Calculated properties

1. trigonal ordered Cd0.5Zn0.5Te (space group P3m1): LDA orientationally averaged effective hole mass (harmonic average) 0.184 m_0
2. hexagonal NW (space group P63/mmc), biaxially strained by -1.5% in the (0001) plane: PBE atomic volume 10.1 A^3/atom [measured: unstrained NW (P-6m2): volume 10.23 Å³/atom (diffraction)]
3. tetragonal NbRu (space group P4/mmm), at a pressure of 15 GPa: PBE Fermi-surface average of vF 4.939 10⁵ m/s
4. Zn2HfSiO6 (space group R3): vdW-DF formation enthalpy -2.63 eV per atom
5. monoclinic CoFe2MnNi2 (space group P2/m), +1.6% strain applied along the [010] axis: LDA net magnetization 2.01 μB per atom
6. hexagonal BrFMg (space group P63/mmc): CHGNet 0.3.0 (machine-learned potential) atomic volume 23.2 A^3/atom
7. orthorhombic FeMnNi (space group Imm2): PBEsol (remark: doubtful: the average over energy may be far from the value at the Fermi level itself, and can even change the other way) electronic density of states near the Fermi level (within about 0.2 eV) 1.475 states/eV per atom
8. CuAlW2O8 (space group P2): PBEsol (remark: doubtful) orientationally averaged effective hole mass (harmonic average) 1.843 m_0
9. orthorhombic ordered Na0.5Li0.5CoO2 (space group Pmm2), -0.8% strain applied along the [001] axis: PBEsol theoretical bandgap energy 0.00 eV
10. GaBP2 (space group R3m), -1.5% biaxial strain in the (0001) plane: r2SCAN lattice parameter along the a axis 3.475 Å, cell length c 17.70 Å, mass density 3.836 g cm⁻³, average distance from each atom to its closest neighbor 2.064 Å, shortest bond length from Ga to its first coordination sphere 2.236 Å, distance from Ga to its farthest first-shell neighbor 2.334 Å
11. monoclinic HfO8Sn3 (space group C2/m): PBE0@PBE theoretical lowest direct band-gap energy E_dir 4.090 eV
12. Mg7S4Se3 (space group R3m): optB88-vdW atomic volume 24.9 A^3/atom
13. hexagonal B5InN6 (space group P-62m): PBE+D3(BJ) atomic volume 10.1 A^3/atom
14. monoclinic CdSeSnTe (space group C2): WC electronic density of states near the Fermi level (within about 0.2 eV) 0.220 states/eV per atom
15. monoclinic ordered W0.75Mo0.25SeTe (space group Cm), biaxially strained by +1.6% in the (100) plane: HSE06@PBE theoretical bandgap energy 0.99 eV
16. B4 MgO: LDA orientationally averaged effective hole mass (harmonic average) 0.974 m_0